Computed values

Calculations on the (010) face of Hf₄CN [Cmmm] (slab thickness = 3.8 Å) with DFT-PBEsol yield an E_surf of 2.3 J/m2.

With DFT (LDA), we obtain for Sb_Te in ordered MoSe₁.₅Te₀.₅ [P3̄m1] (1-in-6 replacement) (remark: doubtful) a theoretical largest gap near E_F of 0.420 eV. Experiment gives MoSe1.5Te0.5 (alloy, P63/mmc) an optical gap of 1.42 eV (1 layer, photoluminescence peak).

Calculations on Mo_Ta (site 1 of 2) in TiTa₄VC₄ [C2/m] (with 12.5% molybdenum) with DFT-PBEsol yield a unit-cell edge length a of 14.56 Å, a lattice constant b of 3.076 Å, a c-axis length of 5.328 Å, an average nearest-neighbor distance at the 3-coordinate dopant site of 2.095 Å and a ΔV_atom/V_atom of -0.957 %.

Calculations on the (001) face of Li₂HOI [Pnma] (slab thickness = 9.7 Å) with DFT (r2SCAN) yield a CBM depth below vacuum of 1.6 eV.

Calculations on cubic aluminum nitride [F4̄3m] with DFT-PBEsol yield a highest phonon frequency at q = 0 for the cell used in the calculation of 703.5 1/cm.

Calculations on PdPt₂Ni₁₂ [C2/m] with DFT (r2SCAN) (remark: doubtful: it includes the strain energy of another functional's geometry) yield a mixing enthalpy with respect to R3̄m PdNi₄ and R3̄m PtNi₄ of -2.689 meV/atom.

With DFT-PBEsol, we obtain for neutral Hᵢ in ordered Sn₀.₅Ge₀.₅Se₀.₅Te₀.₅ [R3m] (supercell size: 28 atoms, reference: pure elements) (remark: doubtful) an E_form of 0.9 eV.

Calculations on Te_I (site 3 of 6) in 6H-lead iodide [P3m1] (1-in-24 replacement) with optB86b-vdW yield a total magnetization of the cell of 1 Bohr magnetons and a maximum local spin moment of 0.246 Bohr magnetons.